Crystal & Symmetry & System & Functional & Remark & Result & observed \\
\hline
CNNbTi & P3m1 & - & DFT (PBEsol) & - & density of electronic states g(E) within roughly 0.2 eV on either side of the Fermi level 0.449 states/eV per atom; ⟨v$_{F}$⟩ 3.282 10⁵ m/s & - \\
GeSSe & - & sheet & LAK & doubtful & ionization energy 6.6 eV & - \\
Ca2ZrTiO6 & P4/mmm & - & SevenNet-l3i5 (machine-learned potential) & - & cell volume per atom 13 A^3/atom & - \\
NbO$_{4}$Ru & Cmmm & - & DFT (r2SCAN) & doubtful: it includes the strain energy of another functional's geometry & formation energy per atom -2.1 eV per atom & - \\
HfSnS4 & P-3m1 & at 1 GPa & DFT (LDA) & - & calculated lowest direct bandgap 1.408 eV & - \\
magnesium hafnate & R3m & - & DFT (r2SCAN) & without LO-TO splitting & top zone-centre optical mode 703 1/cm & - \\
alpha-quartz silicon dioxide & - & - & DFT (LDA) & - & wavenumber of the lowest-lying optical phonon at the Brillouin zone centre (negative if imaginary) 127.4 1/cm; relative permittivity ε$_{r}$ (electronic contribution, averaged over directions) 2.529; long-wavelength refractive index n$_{∞}$ averaged over polarisation directions 1.590; extraordinary minus ordinary refractive index 0.010 & electronic permittivity = 2.4 (α-quartz), refractive index = 1.553 (quartz, at 589.3 nm, 293 K), size of the birefringence = 0.009 (quartz, amethyst quartz) \\
AsNb$_{2}$O$_{10}$Ta & P-4 & keeping the TaNb$_{2}$VO$_{10}$ lattice & DFT (PBEsol) & - & average nearest-neighbor distance 1.780 angstrom; mean distance between the arsenic site and the 4 closest atoms 1.718 angstrom & - \\
ordered Si$_{0.5}$Ge$_{0.5}$ & P2$_{1}$/m & -1% (001) biaxial strain & MACE-MPA-0 (machine-learned potential) & without LO-TO splitting & top zone-centre optical mode 419 1/cm & Si0.5Ge0.5 (diamond-type random alloy, Fd-3m): highest zone-centre phonon = 490 cm⁻¹ (film, 300 K, Raman scattering) \\
beta-silicon nitride & P6$_{3}$/m & uniaxial [0001] strain of -1% & DFT (PBEsol) & - & strain energy per atom 1.686 meV/atom; uniaxial stress σ (positive in tension) -5.038 GPa & - \\
Co$_{2}$FeMnNi$_{4}$ & Pmm2 & uniaxial [100] strain of +2% & DFT (PBEsol) & - & magnetic moment per atom 1.4 Bohr magnetons per atom & - \\
As$_{2}$In$_{3}$P & Imm2 & - & TPSS & - & cell volume per atom 28 A^3/atom & - \\
GeO$_{6}$Sr$_{2}$Ti & P-3m1 & - & BLYP & doubtful & electron effective mass m* 2.00 m0 & - \\
SnO2 & P6222 & - & DFT (PBEsol) & - & calculated band gap E$_{g}$ 1.8 eV & SnO2 (P42/mnm): band gap = 3.6 eV (bulk) \\
As$_{2}$Ba$_{2}$Mn$_{3}$O$_{2}$ & I4/mmm & keeping the Ba$_{2}$Zn$_{3}$As$_{2}$O$_{2}$ lattice & DFT (PBEsol) & - & highest spin moment of any atom 3.490 Bohr magnetons & - \\
ordered RuGe$_{0.5}$Si$_{0.5}$ & P4/mmm & - & DFT (PBEsol) & - & formation energy per atom -0.5 eV per atom & - \\